{"formula": "yttrium fluoroselenide", "sg": "P6₃/mmc", "xc": "HSE06", "computed smallest direct gap [eV]": 3.635}
{"formula": "orthorhombic calcium zirconate", "sg": "Pnma", "case": "+0.8% uniaxial deformation along [010]", "xc": "HSE06", "computed smallest direct gap [eV]": 5.602, "median energy of the optical transitions [eV]": 9.919}
{"formula": "Mo₂SSe₇W₂", "sg": "P3m1", "case": "under biaxial strain of +1.5% in the (0001) plane, other dimensions fixed", "xc": "LDA", "computed smallest direct gap [eV]": 0.582}
{"formula": "ordered Hg₀.₂₅Zn₀.₇₅Te", "sg": "I4̄2m", "xc": "r²SCAN0", "computed smallest direct gap [eV]": 2.511}
{"formula": "Mg2CdZnTe4", "sg": "Cm", "case": "-1% uniaxial strain along [001]", "xc": "HSE06", "computed smallest direct gap [eV]": 2.299, "hole mass (harmonic mean over directions) [m_e]": 0.390}
{"formula": "B₂C₈CdN₈", "sg": "P3̄m1", "xc": "HSE06+D3(BJ)", "computed smallest direct gap [eV]": 7.442}
{"formula": "Al₆SSe₅", "sg": "P3m1", "case": "at a pressure of 2 GPa", "xc": "HSE06+D3", "computed smallest direct gap [eV]": 3.149, "hole mass (harmonic mean over directions) [m_e]": 0.427}
{"formula": "F₂NbO₈Sn₂V", "sg": "Cm", "xc": "HSE06", "computed smallest direct gap [eV]": 4.970}
{"formula": "Hg₆PbSe₈Zn", "sg": "Pm", "xc": "HSE06", "computed smallest direct gap [eV]": 0.964, "median energy of the optical transitions [eV]": 4.100}
{"formula": "Ca₂Cl₂HgO₂", "sg": "C2/m", "xc": "r2SCAN", "computed smallest direct gap [eV]": 4.201}
{"formula": "orthorhombic molybdenum hexafluoride", "xc": "HSE06+D3(BJ)", "computed smallest direct gap [eV]": 5.788}
{"formula": "Al₈As₅PSb₂", "sg": "R3m", "case": "biaxially strained by -1% in the (112̄0) plane", "xc": "HSE06", "computed smallest direct gap [eV]": 1.434, "energy relative to the unstrained cell [meV/atom]": 2.247, "mean in-plane stress, positive in tension [GPa]": -1.551}
{"formula": "As₂CdNa₄", "sg": "R3̄m", "case": "biaxially strained by +2.4% in the (0001) plane", "xc": "DD-RSH-CAM", "computed smallest direct gap [eV]": 1.535}
{"formula": "ordered Ga₀.₅Al₀.₅Se", "sg": "I4/mcm", "case": "under biaxial strain of +1.5% in the (001) plane, other dimensions fixed", "xc": "r2SCAN", "computed smallest direct gap [eV]": 0.474}
{"formula": "Cd₂MgO₅Sn₂", "sg": "Cm", "xc": "HSE06", "computed smallest direct gap [eV]": 2.251}
{"formula": "ordered Mg₀.₅Zn₀.₅O", "sg": "I4̄2d", "case": "biaxially strained by -0.75% in the (001) plane", "xc": "GW (G₀W₀@PBE)", "computed smallest direct gap [eV]": 3.838, "experiment": "Mg0.5Zn0.5O (alloy, P63mc): band gap 4.5 eV (film)"}